Computed values

Within PET-MAD-S 1.6 (machine-learned potential), GaScN2 (P3m1, trigonal) (-1.5% uniaxial strain along [1-100]) (remark: without LO-TO splitting) is found to have a top zone-centre optical mode of 649 cm^-1.
Zn2AuHf (Immm, orthorhombic) was studied in PET-OMat-S (machine-learned potential), where its average volume per atom equals 16.7 Å3/atom.
When unstrained SiS2 (bulk chain structure of edge-sharing tetrahedra, Ibam) is measured, the highest zone-centre phonon is 630 cm⁻¹ (Raman). Within rVV10, CdI2-type SiS2 (P-3m1, trigonal) (+3% biaxial strain in the (0001) plane, other dimensions held) (remark: without LO-TO splitting) is found to have a top zone-centre optical mode of 510 cm^-1.
Experimentally, ZnCN2 (I-42d) at ambient pressure has a volume of 13.16 Å³/atom (293 K, diffraction). Within LDA, ZnCN2 (I-42d, tetragonal) (at 6 GPa) is found to have an average volume per atom of 11.2 Å3/atom.
Zn4SSeTe2 (P3m1) was studied in PBEsol, where its average volume per atom equals 24.3 Å3/atom.
PtMgSi (F-43m, cubic) was studied in PET-OMAD-S (machine-learned potential) (remark: without LO-TO splitting), where its top zone-centre optical mode equals 304 cm^-1.
Ti2ZrO6 (Cm, monoclinic) (at 10 GPa) was studied in HSE06, where its average volume per atom equals 10.9 Å3/atom.
Within HSE06, GaSc3N4 (C2/m, monoclinic) (on the lattice of Sc3InN4) is found to have a theoretical smallest valence-to-conduction band gap at the same k-point of 2.333 eV.